{"formula": "BaAg2Se2", "sg": "I4/mmm", "xc": "GGA-PBE", "density [g/cm³]": 6.647, "mean distance to the nearest neighbour [Å]": 2.928, "lattice constant a [Å]": 4.245, "lattice constant c [Å]": 14.17, "mean distance from the Ag site to its 4 nearest neighbours [Å]": 2.795}
{"formula": "CdIn4As4O", "sg": "R3m", "xc": "GGA-PBE", "density [g/cm³]": 5.421, "mean distance to the nearest neighbour [Å]": 2.524, "lattice constant a [Å]": 4.288, "lattice constant c [Å]": 51.20, "mean distance from the O site to its 4 nearest neighbours [Å]": 2.437}
{"formula": "AlScInAs₃", "sg": "Imm2", "xc": "GGA-PBEsol", "density [g/cm³]": 4.340, "mean distance to the nearest neighbour [Å]": 2.549, "lattice constant a [Å]": 4.164, "lattice constant b [Å]": 4.195, "lattice constant c [Å]": 18.03, "mean distance from the Sc site to its 4 nearest neighbours [Å]": 2.614}
{"formula": "Zr₂HfBa₃O₉", "sg": "Cmmm", "xc": "r²SCAN", "density [g/cm³]": 6.889, "mean distance to the nearest neighbour [Å]": 2.262, "lattice constant a [Å]": 5.929, "lattice constant b [Å]": 17.79, "lattice constant c [Å]": 4.192, "mean distance from the Zr site to its 6 nearest neighbours [Å]": 2.102}
{"formula": "PrAuCd", "sg": "P63/mmc", "xc": "GGA-PBE", "density [g/cm³]": 10.23, "mean distance to the nearest neighbour [Å]": 3.009, "lattice constant a [Å]": 4.930, "lattice constant c [Å]": 6.945, "mean distance from the Cd site to its 3 nearest neighbours [Å]": 2.846}
{"formula": "HgMnS2", "sg": "P3m1", "xc": "GGA-PBE", "remark": "not the ground state", "density [g/cm³]": 5.437, "mean distance to the nearest neighbour [Å]": 2.458, "lattice constant a [Å]": 4.109, "lattice constant c [Å]": 6.676, "mean distance from the Mn site to its 4 nearest neighbours [Å]": 2.451}
{"formula": "PrBa₂SbO₆", "sg": "Fm3̄m", "case": "under biaxial strain of +0.8% in the (110) plane", "xc": "GGA-PBEsol", "density [g/cm³]": 6.669, "mean distance to the nearest neighbour [Å]": 2.240, "shortest distance from Sb to its first shell of neighbours [Å]": 2.015, "longest distance from Sb to its first shell of neighbours [Å]": 2.026, "strain normal to the (110) plane [%]": -0.694, "experimental value": "unstrained PrBa2SbO6 (Fm-3m): density 6.676 g/cm³"}
{"formula": "Sb", "sg": "R3̄m", "case": "initialized in the P21/m phase", "xc": "PBE+D3(BJ)", "density [g/cm³]": 7.050, "mean distance to the nearest neighbour [Å]": 3.061, "lattice constant a [Å]": 4.322, "lattice constant c [Å]": 5.320, "shortest distance from Sb to another atom [Å]": 3.061, "experimental value": "Sb (rhombohedral, R-3m): density 6.6 g/cm³"}
{"formula": "Te2Ta2S9", "sg": "Fdd2", "xc": "GGA-PBEsol", "density [g/cm³]": 4.903, "mean distance to the nearest neighbour [Å]": 2.347, "lattice constant a [Å]": 8.801, "lattice constant b [Å]": 33.11, "lattice constant c [Å]": 8.420, "mean distance from the S site to its first shell of neighbours [Å]": 2.414}
{"formula": "spinel In₂CdO₄", "sg": "Fd3̄m", "xc": "GGA-PBE", "density [g/cm³]": 6.638, "mean distance to the nearest neighbour [Å]": 2.219, "lattice constant a [Å]": 9.332, "mean distance from the O site to its 4 nearest neighbours [Å]": 2.221, "experimental value": "density 6.92 g/cm³ (spinel, powder), a = 9.167 Å (spinel)"}
{"formula": "PbSnGe₂", "sg": "P4̄m2", "xc": "GGA-PBE", "density [g/cm³]": 6.171, "mean distance to the nearest neighbour [Å]": 2.726, "lattice constant a [Å]": 4.474, "lattice constant c [Å]": 6.333, "mean distance from the Pb site to its 4 nearest neighbours [Å]": 2.771}
{"formula": "AlTlF₄", "sg": "C2/c", "xc": "GGA-PBEsol", "density [g/cm³]": 6.264, "mean distance to the nearest neighbour [Å]": 1.947, "lattice constant a [Å]": 13.57, "lattice constant b [Å]": 5.064, "lattice constant c [Å]": 5.094, "β of the conventional cell [°]": 111.4, "experimental value": "b = 5.074 Å (neutron powder diffraction, on the paper's own axes); AlTlF4 (tetragonal, P4/mmm): density 6.09 g/cm³"}
{"formula": "Pb2ZrNbO6", "sg": "Pmm2", "xc": "GGA-PBE", "density [g/cm³]": 8.024, "mean distance to the nearest neighbour [Å]": 2.127, "lattice constant a [Å]": 4.161, "lattice constant b [Å]": 5.856, "lattice constant c [Å]": 5.899, "mean distance from the Nb site to its 6 nearest neighbours [Å]": 2.056}
{"formula": "AlGa₇N₆Sb₂", "sg": "Pm", "xc": "GGA-PBEsol", "density [g/cm³]": 5.765, "mean distance to the nearest neighbour [Å]": 2.006, "lattice constant a [Å]": 8.441, "lattice constant b [Å]": 3.344, "lattice constant c [Å]": 8.804, "β of the conventional cell [°]": 102.5}
{"formula": "HgSn₂N₂", "sg": "P4mm", "xc": "GGA-PBE", "density [g/cm³]": 7.349, "mean distance to the nearest neighbour [Å]": 2.254, "lattice constant a [Å]": 4.375, "lattice constant c [Å]": 5.502, "mean distance from the Sn site to its 4 nearest neighbours [Å]": 2.311}
{"formula": "Al₄NiRh₂Ir", "sg": "Pmm2", "xc": "GGA-PBEsol", "density [g/cm³]": 9.064, "mean distance to the nearest neighbour [Å]": 2.537, "lattice constant a [Å]": 2.939, "lattice constant b [Å]": 4.197, "lattice constant c [Å]": 8.386, "mean distance from the Rh site to its 14 nearest neighbours [Å]": 2.737}
{"formula": "Ti", "sg": "Fm-3m", "xc": "GGA-PBE", "density [g/cm³]": 4.593, "mean distance to the nearest neighbour [Å]": 2.903, "lattice constant a [Å]": 4.106, "mean distance from the Ti site to its 12 nearest neighbours [Å]": 2.903, "experimental value": "Ti (P63/mmc): density 4.5 g/cm³ (wire); Ti (fcc, Fm-3m): a = 4.02 Å (film, nanostructure, nanocrystalline, initial growth stage, ion-beam sputtered)"}
{"formula": "CuPb₂TeO₆", "sg": "I4/m", "xc": "GGA-PBEsol", "density [g/cm³]": 9.042, "mean distance to the nearest neighbour [Å]": 2.093, "lattice constant a [Å]": 5.386, "lattice constant c [Å]": 8.882, "mean distance from the Pb site to its 8 nearest neighbours [Å]": 2.683}
{"formula": "NbTaV₂O₈", "sg": "Immm", "case": "alternating spin-up and spin-down (110) planes", "xc": "GGA-PBE", "density [g/cm³]": 6.235, "mean distance to the nearest neighbour [Å]": 2.001}
{"formula": "bcc Nb", "xc": "GGA-PBE", "remark": "doubtful", "density [g/cm³]": 8.530, "experimental value": "density 8.57 g/cm³ (cubic, 298 K)"}
{"formula": "SnHfO₄", "sg": "Pmn2₁", "xc": "GGA-PBEsol", "density [g/cm³]": 8.137, "mean distance to the nearest neighbour [Å]": 2.069, "lattice constant a [Å]": 3.203, "lattice constant b [Å]": 9.592, "lattice constant c [Å]": 4.799, "mean distance from the Hf site to its 6 nearest neighbours [Å]": 2.075}
{"formula": "Hf₂SrBaO₆", "sg": "Fm3̄m", "xc": "LDA", "density [g/cm³]": 8.308, "mean distance to the nearest neighbour [Å]": 2.207, "lattice constant a [Å]": 8.153, "mean distance from the Hf site to its 6 nearest neighbours [Å]": 2.038}
{"formula": "Pb2HfTiO6", "sg": "I4/m", "xc": "GGA-PBE", "density [g/cm³]": 9.199, "mean distance to the nearest neighbour [Å]": 2.137, "lattice constant a [Å]": 5.710, "lattice constant c [Å]": 8.159, "mean distance from the Hf site to its 6 nearest neighbours [Å]": 2.089}
{"formula": "CdCl2", "sg": "Fm-3m", "xc": "PBE+D3(BJ)", "density [g/cm³]": 4.408, "mean distance to the nearest neighbour [Å]": 2.820, "lattice constant a [Å]": 6.512, "shortest distance from Cd to another atom [Å]": 2.820, "experimental value": "CdCl2 (hexagonal, R-3m): density 4.05 g/cm³"}
{"formula": "NiCrCa₂O₆", "sg": "P4/mmm", "xc": "GGA-PBEsol", "density [g/cm³]": 4.668, "mean distance to the nearest neighbour [Å]": 1.971, "lattice constant a [Å]": 3.746, "lattice constant c [Å]": 7.271, "mean distance from the Cr site to its 6 nearest neighbours [Å]": 1.848}
{"formula": "zinc-blende GaP", "xc": "GGA-PBE", "density [g/cm³]": 4.012, "mean distance to the nearest neighbour [Å]": 2.383, "lattice constant a [Å]": 5.504, "mean distance from the Ga site to its 4 nearest neighbours [Å]": 2.383, "experimental value": "density 4.14 g/cm³, a = 5.45 Å (zincblende, table headed low temperature)"}
{"formula": "InB3N4", "sg": "Pmm2", "xc": "rev-vdW-DF2", "density [g/cm³]": 3.951, "mean distance to the nearest neighbour [Å]": 1.498, "lattice constant a [Å]": 2.658, "lattice constant b [Å]": 5.852, "lattice constant c [Å]": 5.492, "mean distance from the In site to its 3 nearest neighbours [Å]": 1.977}
{"formula": "CO₂-V", "xc": "GGA-PBEsol", "density [g/cm³]": 3.188, "mean distance to the nearest neighbour [Å]": 1.396, "lattice constant a [Å]": 3.927, "lattice constant c [Å]": 5.945, "mean distance from the C site to its 4 nearest neighbours [Å]": 1.396, "experimental value": "CO2 (solid, Pa-3): density 1.56 g/cm³ (solid)"}
{"formula": "TaWS₂Se₂", "sg": "Pm", "xc": "r2SCAN+D3(BJ)", "density [g/cm³]": 8.122, "mean distance to the nearest neighbour [Å]": 2.461, "lattice constant a [Å]": 5.745, "lattice constant b [Å]": 3.317, "lattice constant c [Å]": 12.59, "β of the conventional cell [°]": 90.63}
{"formula": "BiSnLi", "sg": "F4̄3m", "xc": "GGA-PBEsol", "density [g/cm³]": 6.011, "mean distance to the nearest neighbour [Å]": 3.108, "lattice constant a [Å]": 7.178, "mean distance from the Sn site to its 4 nearest neighbours [Å]": 3.108}
{"formula": "PtNbSSe₃", "sg": "P3m1", "xc": "PBE+D3(BJ)", "density [g/cm³]": 7.539, "mean distance to the nearest neighbour [Å]": 2.518, "lattice constant a [Å]": 3.565, "lattice constant c [Å]": 11.14, "mean distance from the Nb site to its 6 nearest neighbours [Å]": 2.569}
{"formula": "Ti₂O₃", "sg": "R3̄m", "case": "under 6 GPa", "xc": "GGA-PBE", "density [g/cm³]": 2.774, "mean distance to the nearest neighbour [Å]": 1.811, "shortest distance from Ti to its first shell of neighbours [Å]": 1.811, "longest distance from Ti to its first shell of neighbours [Å]": 1.811, "change in volume [%]": -26.86, "experimental value": "Ti2O3 (corundum, R-3c) at ambient pressure: density 4486 kg/m³ (calculated density)"}